Formula, Symmetry, Case, experiment, Functional, Remark, Result
orthorhombic V₂Pd intermetallic, #69, -, -, DFT (r2SCAN), -, volume 13.9 A^3/atom
monoclinic ruthenium platinum oxide (RuPtO₄), #14, "v_O⁰ defect (next to 2 Pt and 1 Ru), supercell size: 24 atoms", -, DFT (PBEsol), -, "near-Fermi-level density of states (DOS, window half-width ≈ 0.4 eV) 0.524 states/eV per atom"
tetragonal Ni₅GeS₂, #139, -, -, optPBE-vdW, -, "near-Fermi-level density of states (DOS, window half-width ≈ 0.4 eV) 0.596 states/eV per atom"
tetragonal SrAu₂Sn₂ intermetallic, #129, "(100) facet, film 4.6 angstroms in thickness", -, PET-OMat-S (machine-learned potential), -, γ_surf 0.49 J/m²
CsTaSBr4, C2, -, -, DFT (PBEsol), -, heat of formation -1.31 eV atom⁻¹
trigonal tantalum tungsten molybdenum nitride (TaW₄MoN₆), #156, "v_N⁰ defect (site 3 of 6), relative to the pure elements, supercell of 48 atoms", -, DFT (PBEsol), -, formation energy E_f 1.47 eV
orthorhombic Ti₁₁SbAl₄C₈, #39, dopants far apart, -, hybrid DFT (HSE06), doubtful: it includes the strain energy of another functional's geometry, defect pairing energy (negative when pairing is favourable) 0.156 eV
tetragonal W₃Mo₄ intermetallic, #139, -, -, hybrid DFT (HSE06), -, "near-Fermi-level density of states (DOS, window half-width ≈ 0.4 eV) 0.410 states/eV per atom"
rhombohedral Ru₅Rh intermetallic, #155, "(101̄0) facet, film 6.7 angstroms in thickness", -, DFT (r2SCAN), -, γ_surf 3.46 J/m²
tetragonal silver aluminum indium selenide (AgAl₃In₂Se₈), #81, -, -, DFT (PBEsol), -, polycrystalline longitudinal elastic wave velocity vl 3.401 km s⁻¹; polycrystalline transverse sound velocity 1.874 km s⁻¹; θD from the mean sound velocity 210.8 K
rhombohedral Bi₂Se₂Te, #160, -, "Bi2Se2Te (alloy, R-3m): band gap 0.25 eV (ARPES at 10-80 K)", HISS, -, calculated minimum direct band gap 0.968 eV
tetragonal strontium scandium arsenide (SrScAs), #129, "v_As⁰ defect, relative to the pure elements, supercell of 48 atoms", -, DFT (r2SCAN), -, formation energy E_f 4.19 eV
Y3Sc2, R-3m, -, -, r2SCAN+SOC, -, "near-Fermi-level density of states (DOS, window half-width ≈ 0.2 eV) 1.610 states/eV per atom"
Ti2Pt3Zn, C2/m, "(100) surface, 12.3 Å film", -, HSE12, -, "near-Fermi-level density of states (DOS, window half-width ≈ 0.2 eV) 0.237 states/eV per atom; near-EF spin polarization -15.64 %; maximum local spin moment 0.873 μ_B"
tetragonal FrNa₂SbS₄, #121, "(100) facet, film 11.0 angstroms in thickness", -, HISS, -, calculated electronic band gap 3.86 eV
tetragonal yttrium ruthenium cobalt silicide (Y₂Ru₃CoSi₄), #115, "Yᵢ⁰ defect, supercell size: 30 atoms", -, DFT (PBEsol), -, "near-Fermi-level density of states (DOS, window half-width ≈ 0.4 eV) 0.475 states/eV per atom"
orthorhombic Ga₂BN₃, #44, "v_N⁰ defect (next to 1 B), relative to the pure elements, supercell of 30 atoms", -, PET-OMat-S (machine-learned potential), -, formation energy E_f 2.40 eV
tetragonal Pb₃Sn₂SSe₄, #139, "Se_Pb⁰ defect (next to 6 Se), relative to the pure elements, supercell of 30 atoms", -, DFT (r2SCAN), -, formation energy E_f 2.42 eV
wurtzite MgTe, -, "Cl_Te defect, substitution level 1/18", "undoped MgTe (β, wurtzite, P63mc): band gap 3.49 eV (direct)", hybrid DFT (HSE06), "doubtful: the k-mesh, or the interpolation on it, may be too coarse", calculated largest energy gap near the Fermi level 2.524 eV; total magnetic moment per cell 1 μ_B; maximum local spin moment 0.025 μ_B
monoclinic calcium magnesium sulfide (Ca₅MgS₆), #12, "(010) facet, film 17.7 angstroms in thickness", -, r2SCAN+D4, -, ionization energy 4.52 eV
monoclinic In₄AgAu₇Bi₂Sb₂, #8, -, -, DFT (PBEsol), -, heat of formation -0.11 eV atom⁻¹
Fe₄Co₃ intermetallic, -, "film with its surfaces parallel to the (001) planes, roughly 10 Å in thickness, a {100} face of the cubic parent, outermost iron substituted with chromium", -, PBEsol+DMFT, -, long-time d-shell moment in the paramagnet (maximum over sites) 4.214 μ_B; maximum instantaneous local moment of a d shell 4.325 μ_B
monoclinic titanium tantalum vanadium silicide (TiTa₂VSi₈), #5, "Va_Si⁰ defect (next to 2 Si, 4 Ta and 2 Ti), relative to the pure elements, supercell of 36 atoms", -, rev-vdW-DF2, doubtful: it includes the strain energy of another functional's geometry, formation energy E_f -0.35 eV
tetragonal Ag₈Sn intermetallic, #139, -, -, hybrid DFT (HSE06), -, heat of formation -0.01 eV atom⁻¹
ScZrF6, Fm-3m, "Nb substituting for Zr, 1 in 4", -, WC, -, "near-Fermi-level density of states (DOS, window half-width ≈ 0.4 eV) 0.600 states/eV per atom"
YSc2Al6, P6/mmm, "(10-10) surface, 13.4 Å film", -, HSE12s, -, "near-Fermi-level density of states (DOS, window half-width ≈ 0.2 eV) 0.447 states/eV per atom"
orthorhombic Sc₃NiZn₂ intermetallic, #65, "(100) facet, film 11.6 angstroms in thickness", -, DFT (r2SCAN), -, γ_surf 1.33 J/m²
monoclinic Li₃H₃N₂, #6, "v_N⁰ defect (4-fold site), relative to the pure elements, supercell of 32 atoms", -, DFT (PBEsol), -, formation energy E_f 3.08 eV
tetragonal ScSbSe, #129, -, -, DFT (PBEsol), -, "near-Fermi-level density of states (DOS, window half-width ≈ 0.2 eV) 0.403 states/eV per atom"
NbWMo2, Immm, -, -, PET-OMAD-S (machine-learned potential), without LO-TO splitting, highest optical phonon frequency at Γ 250 1/cm
alpha-PbO2-type TiO₂, -, "Mn_Ti defect, substitution level 1/8", -, DFT (LDA), -, total magnetic moment per cell 3 μ_B; maximum local spin moment 2.822 μ_B
trigonal magnesium vanadium iodide (Mg₂VI₆), #162, -, -, r2SCAN+D3(BJ), doubtful, directionally averaged hole effective mass (harmonic mean) 2.271 m_e